K6Si2O7 in P21/c, +2.4% [010] uniaxial strain by r²SCAN → volume 17.1 Å³/atom; vs lab value: unstrained K6Si2O7 (P21/c): volume = 17.05 Å³/atom (diffraction)
InB3Sb4 in R3m by PET-OMAD-S (machine-learned potential) → volume 21.2 Å³/atom
CuInP2Se6 in P-31c by PBE+D3(BJ) → volume 22.7 Å³/atom
cubic BaTiO3 in Pm-3m, +2% (001) biaxial strain by rigid-ion Morse (force field) → volume 13.1 Å³/atom; vs lab value: unstrained BaTiO3 (Pm-3m): volume = 13.61 Å³/atom (diffraction)
MoReS2Se2 in P-6m2, +2.4% (0001) biaxial strain by PBE+D3(BJ) → volume 18.4 Å³/atom
Sc2Al in P63/mmc by AM05 → volume 20.8 Å³/atom
In3Cu5O4 in C2, +1.5% (100) biaxial strain by GGA-PBE → volume 17.9 Å³/atom
Ge2Si3C5 in P3m1 by GGA-PBE → volume 11.3 Å³/atom
C3Si5 in R3m by GFN1-xTB (tight binding) → volume 13.7 Å³/atom
SiO2 in C2221, -1.5% (100) biaxial strain by MACE-MPA-0 (machine-learned potential) → volume 15.3 Å³/atom; vs lab value: unstrained SiO2 (C2221): volume = 15.08 Å³/atom (diffraction)
Ge5C3 in Cm, +3% biaxial strain in the (001) plane by GGA-PBEsol → volume 14.9 Å³/atom
Ag3CuIn8 in C222, -0.8% [100] uniaxial strain by r²SCAN → volume 21.6 Å³/atom
AlBN2 in P-6m2 by PBE+D3 → volume 13.6 Å³/atom
Cu2SnS3 in Cc, -1.6% uniaxial strain along [010] by MACE-MPA-0 (machine-learned potential) → volume 20.2 Å³/atom; vs lab value: unstrained Cu2SnS3 (Cc): volume = 20.11 Å³/atom (diffraction)
Ba2OS in R-3m, +2% (0001) biaxial strain by PBE+D3(BJ) → volume 27.6 Å³/atom
NaCl in P63/mmc, initial structure: wurtzite by GGA-PBE → volume 27.8 Å³/atom; vs lab value: NaCl (Fm-3m): volume = 22.19 Å³/atom (diffraction)